{"compound": "Ni", "space_group": "Fm-3m", "system": "biaxially strained by -0.75% in the (111) plane", "method": "DFT-PBEsol", "lattice constant a [Å]": 3.450, "density [g/cm³]": 9.498, "mean distance to the nearest neighbour [Å]": 2.429, "shortest distance from Ni to its first shell of neighbours [Å]": 2.429, "longest distance from Ni to its first shell of neighbours [Å]": 2.449, "strain normal to the (111) plane [%]": 0.474, "lab value": "unstrained Ni (Fm-3m): a = 3.52 Å; unstrained Ni (cubic, Fm-3m): density = 8.9 g/cm³ (293 K)"}
{"compound": "Si5C3Ge2", "space_group": "I-4m2", "system": "biaxially strained by -0.8% in the (001) plane", "method": "DFT-PBEsol", "remark": "doubtful", "energy relative to the unstrained cell [meV/atom]": 1.012}
{"compound": "K2NiF4-type Sr2SnO4", "space_group": "I4/mmm", "system": "biaxially strained by -1% in the (001) plane", "method": "DFT-r2SCAN", "strain normal to the (001) plane [%]": 0.651}
{"compound": "LuGaO3", "space_group": "P6_3/mmc", "system": "biaxially strained by -2.4% in the (11-20) plane", "method": "DFT-PBEsol", "calculated band gap [eV]": 2.33}
{"compound": "WMo2C3", "space_group": "P-6m2", "system": "+2% uniaxial strain parallel to [1-100]", "method": "DFT-PBEsol", "density of states within about 0.2 eV of the Fermi level [states/eV per atom]": 0.201, "energy relative to the unstrained cell [meV/atom]": 7.171, "uniaxial stress, positive in tension [GPa]": 11.59}
{"compound": "MnFeSe2", "space_group": "P-3m1", "system": "-1.6% uniaxial strain parallel to [0001]", "method": "DFT-PBE", "mean Fermi velocity [10⁵ m/s]": 3.020, "largest spin moment on one atom [μB]": 3.680, "energy relative to the unstrained cell [meV/atom]": 1.522, "uniaxial stress, positive in tension [GPa]": -1.761}
{"compound": "InGaPAs", "space_group": "R3m", "system": "biaxially strained by -2.4% in the (0001) plane", "method": "DFT (LDA)", "volume [Å³ per atom]": 22.6}
{"compound": "Li5AgCl6", "space_group": "P-3m1", "system": "-3% uniaxial strain along [1-100]", "method": "DFT-PBEsol", "lattice constant a [Å]": 3.542, "lattice constant c [Å]": 18.13, "density [g/cm³]": 2.939, "mean distance to the nearest neighbour [Å]": 2.511, "shortest distance from Cl to its first shell of neighbours [Å]": 2.489, "longest distance from Cl to its first shell of neighbours [Å]": 2.738}
{"compound": "cubic CsCdCl3", "space_group": "Pm-3m", "method": "DFT-HSE06", "calculated band gap [eV]": 2.86, "lab value": "CsCdCl3 (P63/mmc): optical gap = 4.75 eV (optical absorption)"}
{"compound": "HgZnSe2", "space_group": "P3m1", "system": "+2% biaxial strain in the (0001) plane", "method": "PET-MAD-S 1.6 (machine-learned potential)", "volume [Å³ per atom]": 26.8}
{"compound": "MnFe4Ni11", "space_group": "Cm", "system": "biaxially strained by -1.2% in the (010) plane", "method": "DFT-PBE", "volume [Å³ per atom]": 11.2}
{"compound": "ZrTi3NbN5", "space_group": "I4mm", "method": "DFT-PBEsol", "density of states within about 0.2 eV of the Fermi level [states/eV per atom]": 0.374}
{"compound": "SrAg2Zn2", "space_group": "I4/mmm", "method": "revPBE", "remark": "doubtful: it relaxed to a cell whose proportions differ from the given one's by over 8%", "lowest optical phonon at the zone centre (negative if imaginary) [cm⁻¹]": 49.97}
{"compound": "MgPbO3", "space_group": "R3c", "system": "pressurized to 5 GPa", "method": "DFT-PBEsol", "volume [Å³ per atom]": 11.7}
{"compound": "Ag3Ga3Sn2", "space_group": "Pmm2", "system": "pressurized to 2 GPa", "method": "DFT-PBE", "lattice constant a [Å]": 4.624, "lattice constant b [Å]": 5.807, "lattice constant c [Å]": 6.026, "density [g/cm³]": 7.905, "mean distance to the nearest neighbour [Å]": 2.876, "shortest distance from Sn to its first shell of neighbours [Å]": 2.968}
{"compound": "W2SSe3", "space_group": "P3m1", "method": "DFT-PBEsol", "remark": "doubtful: it includes the strain energy of another functional's geometry", "energy of formation [eV per atom]": -0.67}
{"compound": "TiNbC2", "space_group": "P4/mmm", "method": "r2SCAN+rVV10", "volume [Å³ per atom]": 10.8}
{"compound": "Cd5S2Se2Te", "space_group": "I-4m2", "method": "DFT-PBEsol", "volume [Å³ per atom]": 27.9}
{"compound": "γ-In2S3", "space_group": "P-3m1", "system": "-2% biaxial strain in the (0001) plane", "method": "PBE+D3(BJ)", "energy relative to the unstrained cell [meV/atom]": 8.225, "mean in-plane stress, positive in tension [GPa]": -2.946}
{"compound": "SnSSe", "system": "sheet, -1.2% biaxial strain in its plane", "method": "PET-MAD-S 1.6+D3(BJ) (machine-learned potential)", "energy relative to the unstrained cell [meV/atom]": 3.441, "mean in-plane stress, positive in tension [N/m]": -1.166}
{"compound": "Hf6NiSb2", "space_group": "P-62m", "system": "+1% biaxial strain in the (0001) plane, other dimensions held", "method": "rSCAN", "calculated band gap [eV]": 0.00}
{"compound": "CaGdCuO4", "space_group": "I4mm", "method": "DFT-PBEsol", "net moment [μB per atom]": 1.00}
{"compound": "AlB2-type YB2", "space_group": "P6/mmm", "system": "biaxially strained by -1% in the (0001) plane", "method": "PET-MAD-S 1.6 (machine-learned potential)", "volume [Å³ per atom]": 12.0, "lab value": "unstrained YB2 (P6/mmm): volume = 12.12 Å³/atom (diffraction)"}
{"compound": "NbMoSe4", "space_group": "Pmma", "system": "at 2 GPa", "method": "optB88-vdW", "remark": "doubtful", "density of states within about 0.4 eV of the Fermi level [states/eV per atom]": 0.522}